Calculated properties

We ran r2SCAN on Lu2MgTe4 (Fd-3m) and found that its energy of formation is -1.4 eV per atom.

When ordered AgMg2Ga0.125Al0.875Te4 (I-42m) is calculated with HSEsol, the energy of formation is -0.7 eV per atom.

We ran HSE06 on NbV3O8 (Cm) and found that its energy of formation is -2.7 eV per atom.

We ran r2SCAN on MgHf(SO4)3 (R3c) and found that its energy of formation is -2.1 eV per atom.

When InGe2Sb (I-42d) is calculated with r²SCAN+rVV10, the energy of formation is 0.1 eV per atom.

When γ-titanium monoaluminide (P4/mmm) is calculated with revTPSS, the energy of formation is -0.4 eV per atom. In the lab, it shows a formation enthalpy of -72.7 kJ/mol.

When AgBiP2S6 (P-1) is calculated with r²SCAN+rVV10, the energy of formation is -0.4 eV per atom.

We ran r²SCAN+rVV10 on Cs2LiRuI6 (P-3m1) and found that its energy of formation is -1.1 eV per atom.

We ran r²SCAN+rVV10 on Sc3SnO (P4/mbm) and found that its energy of formation is -1.7 eV per atom.

When Rh3Pb7 (Im-3m) is calculated with r2SCAN, the energy of formation is -0.1 eV per atom.

When Zr5O2N4 (C2/m) (no spin) is calculated with r2SCAN, the energy of formation is -2.2 eV per atom.

We ran r2SCAN on Fe8Ga (R-3) and found that its energy of formation is -0.1 eV per atom.

When CaTi2SnO6 (Pmn21) is calculated with PBEsol, the energy of formation is -2.8 eV per atom.

When MgZrN2 (R-3m) is calculated with HSE06, the energy of formation is -1.5 eV per atom.

We ran r²SCAN+rVV10 on Zr5As2Te4 (R-3m) and found that its energy of formation is -1.2 eV per atom.

We ran r2SCAN on Cu3(PO4)2 (copper(II) orthophosphate) (P-1) and found that its energy of formation is -1.7 eV per atom. In the lab, it shows a formation enthalpy of -2231.4 kJ/mol (298 K).